How well do first-principles methods describe NaSrCrF6 (P21/c)?

### Volume
| source | value | notes |
|---|---|---|
| r2SCAN+U | 13.7 Å³/atom | calculated |
| measured | 13.76 Å³/atom | diffraction |